triclinic Mg$_2$Ti$_3$Pd$_{17}$Au$_6$ (#2) by r2SCAN meta-GGA → formation energy -0.46 eV/atom
tetragonal Ba$_2$HgTe$_2$ (#129) by r2SCAN meta-GGA → formation energy -1.63 eV/atom
monoclinic Ca$_2$MoTeO$_8$ (#3) by r2SCAN meta-GGA → formation energy -2.31 eV/atom
hexagonal ScS (#194) by r²SCAN+rVV10 → formation energy -2.10 eV/atom [expt.: ScS (Fm-3m): formation enthalpy = -413 kJ/mol (powder, 298 K, mass-loss Knudsen effusion)]
orthorhombic BaSrGeO$_4$ (#62) by r2SCAN meta-GGA → formation energy -2.71 eV/atom
rhombohedral KAsF$_6$ (#166) by r2SCAN meta-GGA → formation energy -2.64 eV/atom
orthorhombic Sc$_2$Cr$_3$O$_{12}$ (#42) by r²SCAN+rVV10 → formation energy -2.39 eV/atom
hexagonal TiBeGe (#194) by r2SCAN meta-GGA → formation energy -0.46 eV/atom
triclinic NiNb$_7$V$_7$AsO$_{32}$ (#1) by r²SCAN+U → formation energy -2.62 eV/atom
ScZr5O6 (P-6) by r2SCAN meta-GGA → formation energy -2.96 eV/atom
ZnBeSi2N4 (I-4) by r2SCAN meta-GGA → formation energy -1.13 eV/atom
LN-type ZnTiO$_3$ by r2SCAN meta-GGA → formation energy -2.63 eV/atom [expt.: ZnTiO3 (R-3): formation enthalpy = -309.1 kcal/mol (298 K)]
monoclinic K$_4$Sc$_{14}$S$_{21}$ (#8) by r2SCAN meta-GGA → formation energy -2.12 eV/atom
trigonal WSeS (#164) by r²SCAN+rVV10 → formation energy -0.75 eV/atom
cubic RbBaZnIO$_6$ (#216) by r2SCAN meta-GGA → formation energy -1.49 eV/atom
monoclinic Cu(BF$_4$)F$_2$ (#14) by r²SCAN+rVV10 → formation energy -2.33 eV/atom